Calculated properties

[MS2] rhombohedral lithium aluminum hexahydride [#148], +3% strain along [0001], no Poisson relaxation: computed smallest direct gap = 4.335 eV
[PW91] rhombohedral ordered Ti0.5Zr0.5O2 [#166]: computed smallest direct gap = 1.815 eV [measured: Ti0.5Zr0.5O2 (alloy, Pbcn): band gap 3.65 eV (diffuse reflectance at room temperature)]
[PBEsol0] CdZnNbVO7 [P1], -2% biaxial strain in the (001) plane: computed smallest direct gap = 5.159 eV
[HSE06@PBE] cubic K3TeF [#221]: computed smallest direct gap = 3.388 eV
[HSE03] Sc2SSeTe, sheet: computed smallest direct gap = 2.104 eV
[r2SCAN+rVV10] rhombohedral ordered MnPS1.5Se1.5 [#146]: computed smallest direct gap = 1.542 eV
[DFT (r2SCAN)] Li2PtC2 [P-3m1], +1% uniaxial strain along [11-20], other dimensions held (remark: doubtful: the gap is so narrow that the bands may be crossed or inverted): computed smallest direct gap = 0.215 eV
[HSE06@PBE] rhombohedral Ag2TaAsO6 [#148]: computed smallest direct gap = 3.159 eV